Compound & Symmetry & System & Theory & Remark & Result & observed \\
\hline
WMo2 & Fmmm & (100) surface, 6.3 Å film & MACE-MPA-0 (machine-learned potential) & - & surface energy per unit area 3.46 J m⁻² & - \\
Pb$_2$Cd$_2$SeS$_3$ & I4/mmm & - & MACE-MPA-0 (machine-learned potential) & - & average volume per atom 24.8 Å^3/atom & - \\
Ba$_3$HfTi$_2$O$_9$ & Pmm2 & - & HSE06 & - & computed maximum gap around the Fermi energy 3.542 eV; computed gap between the highest occupied and lowest unoccupied levels 3.542 eV & - \\
NbS(11$\bar{2}$0) surface & P$\bar{6}$m2 & d$_{slab}$ = 8.2 Å & MS2 & - & WF 4.03 eV & - \\
Zn$_4$Si$_3$GeN$_8$ & P1 & - & mBJ & - & computed maximum gap around the Fermi energy 4.187 eV; computed gap between the highest occupied and lowest unoccupied levels 4.187 eV & - \\
Si & - & - & HSEsol & - & computed smallest direct gap 3.303 eV & smallest direct gap = 3.4 eV (300 K) \\
CdZnSnGeO$_6$ & R3 & Sn$_\text{i}^{0}$, 40 atoms/cell & PBE & - & largest host-atom relaxation distance 2.905 angstrom & - \\
TiHfCN & R-3m & (11-20) surface, 7.8 Å film & PBEsol & - & DOS near E$_F$ (about ±0.2 eV) 0.321 states/eV per atom & - \\
GeC & R-3m & - & PET-OMat-S (machine-learned potential) & - & average volume per atom 12.6 Å^3/atom & - \\
CaGeN2 & I-42d & (110) surface, 3.8 Å film & PBEsol & - & ionization potential 4.40 eV & - \\
GeCSi$_4$ & C222$_1$ & - & PBE & doubtful: it includes the strain energy of another functional's geometry & E$_{form}$ 0.12 eV per atom & - \\
Sn$_3$Ge$_3$Si$_4$ & R3m & P$_\text{Si}$ (site 1 of 4), doped with 8.33% phosphorus & PBEsol & doubtful & DOS near E$_F$ (about ±0.4 eV) 0.161 states/eV per atom & - \\
Fe & - & (110) film, t ≈ 14 Å, outermost Fe atoms replaced with Ni & PBEsol & - & DOS near E$_F$ (about ±0.2 eV) 1.025 states/eV per atom; electron spin polarization in an energy window around E$_F$ 6.16 %; largest on-site spin moment 2.462 μB & - \\
Ge$_2$Sb$_2$Se$_2$S$_3$ & Cm & - & SevenNet-0 (machine-learned potential) & - & frequency of the highest optical mode at Γ in the computed cell 237.6 cm^-1 & - \\
γ-CuBr & F$\bar{4}$3m & - & PBEsol & - & average volume per atom 21.8 Å^3/atom & volume = 23.03 Å³/atom (diffraction) \\
SnC & P6$_3$mc & N$_\text{C}$ (site 2 of 3), 1-in-24 replacement & HSE06 & doubtful & computed maximum gap around the Fermi energy 0.860 eV; total magnetic moment per cell 0.000 μB; largest on-site spin moment 0.000 μB & - \\
CdNi$_2$Br$_6$ & C2/m & - & rev-vdW-DF2 & - & conduction-band effective mass 1.82 m_e & - \\
Sn4TeSSe6 & Cm & - & LDA & - & computed electronic band gap 0.00 eV & - \\
MgCdGe$_2$As$_4$ & I$\bar{4}$ & - & LDA & - & B$_0$ 62 GPa & - \\
CoRhAl & P3m1 & - & PBEsol & - & net magnetization 0.35 μB/atom & - \\
CdHgZn$_3$S$_5$ & R3m & - & PET-OMat-S (machine-learned potential) & - & C44 22.39 GPa; ν$_H$ 0.318; polycrystalline P-wave velocity 4.339 km s⁻¹; v$_t$ (polycrystal) 2.240 km s⁻¹; Debye temperature (elastic) 264.0 K & - \\
MgZn$_2$O$_3$ & P3m1 & Au$_\text{Mg}$ (site 1 of 2), 1-in-6 replacement & PBE & - & computed maximum gap around the Fermi energy 0.764 eV; computed gap between the highest occupied and lowest unoccupied levels 0.000 eV & MgZn2O3 (alloy, P63mc): band gap = 3.99 eV (film, optical transmission) \\
Ag$_3$Sn & Pmmn & - & PBEsol & - & E$_{form}$ -0.05 eV per atom & formation enthalpy = -16.7 kJ/mol (ε, 298 K, nominal composition Ag0.744Sn0.256, tin solution calorimetry) \\
TaWMoN$_3$ & P3m1 & - & PBEsol & - & DOS near E$_F$ (about ±0.4 eV) 0.466 states/eV per atom & - \\
PtGe$_2$ & Pnnm & - & PBEsol & - & DOS near E$_F$ (about ±0.2 eV) 0.341 states/eV per atom & - \\
W2Mo2SSe7 & P3m1 & neutral S-on-W antisite (site 2 of 2), 36-atom cell, from the pure elements & PBE+D3(BJ) & - & energy of formation 4.38 eV & - \\
Hf3ZnN & Cmcm & neutral Hf vacancy (14-fold site), 30-atom cell & r2SCAN+rVV10 & - & DOS near E$_F$ (about ±0.4 eV) 0.561 states/eV per atom & - \\
2H-WSe$_2$ & - & Li$_\text{i}^{0}$, 24-atom host supercell, Se-rich regime & LAK & doubtful: it includes the strain energy of another functional's geometry & energy of formation 0.31 eV & - \\
Al4GaInN6 & No. 8 & - & PBE & - & unit-cell edge length a 11.83 angstrom; b-axis lattice constant 3.206 angstrom; c 7.613 angstrom & - \\
MgZn2S2Se & P3m1 & - & PET-OMAD-S (machine-learned potential) & - & lowest optical phonon frequency at Γ (imaginary shown as negative) 49.41 cm^-1 & - \\
SnGeSi$_4$(010) surface & Imm2 & H-terminated 18.0 Å slab & r2SCAN & - & γ (relative to bulk and molecular H$_2$) 0.152 J m⁻² & - \\
SnSi4C5 & R3m & neutral Cu interstitial, 30-atom cell & GFN1-xTB (tight binding) & - & computed maximum gap around the Fermi energy 1.139 eV; computed gap between the highest occupied and lowest unoccupied levels 0.000 eV & - \\